| compound | space group | case | theory | result | measured |
|---|---|---|---|---|---|
| tetragonal FeNi | P4_2/mmc | started as Pmmm | DFT-PBEsol | density of electronic states g(E) within roughly 0.2 eV on either side of the Fermi level 0.754 states/eV per atom; spin polarization near the Fermi level -42.04 %; highest spin moment of any atom 2.644 μB; energy relative to the P42/mmc phase 0.31 meV atom⁻¹ | Fe0.5Ni0.5 (alloy, Fm-3m): ordered moment = 2.54 μB (single crystal, for Fe, 300 K, disordered, neutron scattering) |
| orthorhombic Y3Ba7C2 | Cmmm | on the lattice of Ba7Y3O2 | DFT-HSE06 | density of electronic states g(E) within roughly 0.4 eV on either side of the Fermi level 1.305 states/eV per atom | - |
| brannerite-type V2ZnO6 | - | -1% uniaxial strain along [001] | DFT-r2SCAN | a 9.262 Å; b 3.510 Å; c-axis lattice parameter 6.506 Å; theoretical density 4.464 g/cm³; avg. NN distance r_NN 1.745 Å; shortest bond length from O to its first coordination sphere 1.669 Å | V2ZnO6 (monoclinic ambient phase, C2/m): a = 9.265, b = 3.524, c = 6.589 Å (300 K, powder XRD, on the paper's own axes); unstrained V2ZnO6 (C2): density = 4350 kg/m³, or 4.35 g/cm³ |
| TiAgGe2 | P4/nmm | - | WC | density of electronic states g(E) within roughly 0.2 eV on either side of the Fermi level 0.508 states/eV per atom | - |